Mn2VS4 [Cmmm] by r²SCAN+rVV10 -> volume 17.6 A^3/atom
Sb [Imma, No. 74] by r²SCAN+D4 -> volume 30.6 A^3/atom; vs experimental value: Sb (R-3m): volume = 30.20 Å³/atom (diffraction)
Na3LaBi2Se6 [C2/m, No. 12] by r²SCAN+rVV10 -> volume 26.9 A^3/atom
NbGa3B2 [C2, No. 5] by r²SCAN -> volume 14.4 A^3/atom
BiIrO3 [P21/c, No. 14], nonmagnetic calculation by r²SCAN+rVV10 -> volume 13.6 A^3/atom
ScAgGa [P63/mmc, No. 194] by r²SCAN+rVV10 -> volume 18.1 A^3/atom
Ho2Te5O13 [P-1, No. 2] by r²SCAN+rVV10 -> volume 14.9 A^3/atom; vs experimental value: volume = 15.31 Å³/atom (diffraction)
NaMgAlIrO6 [C2, No. 5] by r²SCAN+rVV10 -> volume 12.3 A^3/atom
SrNbWO6 [Amm2, No. 38] by r²SCAN -> volume 13.3 A^3/atom
Ag2ZnSnS3 [Ama2, No. 40] by r²SCAN+rVV10 -> volume 21.0 A^3/atom
Bi2IrVTe6 [C2/m] by r²SCAN+rVV10 -> volume 28.5 A^3/atom
CaCo3C [Pm-3m, No. 221] by r²SCAN -> volume 12.0 A^3/atom
Ba2CeTi3H3O6 [P63/mmc, No. 194] by r²SCAN -> volume 12.8 A^3/atom
LaWO5 [P-1] by r²SCAN+rVV10 -> volume 12.6 A^3/atom
YSi5 [P-3m1] by r²SCAN -> volume 20.2 A^3/atom
ScCr6IrTe12 [P-31m, No. 162] by r²SCAN -> volume 25.6 A^3/atom
Mg3GeO5 [P-1], no spin by r²SCAN+U -> volume 9.9 A^3/atom
LaMo2Al20 [Fd-3m] by r²SCAN -> volume 16.8 A^3/atom
Sr2TaP2 [Ibam, No. 72] by r²SCAN -> volume 26.0 A^3/atom
MnGeTeO6 [P321, No. 150] by HSE06+D3 -> volume 10.6 A^3/atom
SrTa2S6 [P-31m], no spin by r²SCAN -> volume 24.9 A^3/atom
Ti2VTeSe4 [P-1] by r²SCAN+rVV10 -> volume 21.6 A^3/atom
NiGa2Sb3 [P3m1, No. 156] by r²SCAN+rVV10 -> volume 22.9 A^3/atom
ZrV2O5 [C2/c, No. 15] by r²SCAN+U -> volume 11.1 A^3/atom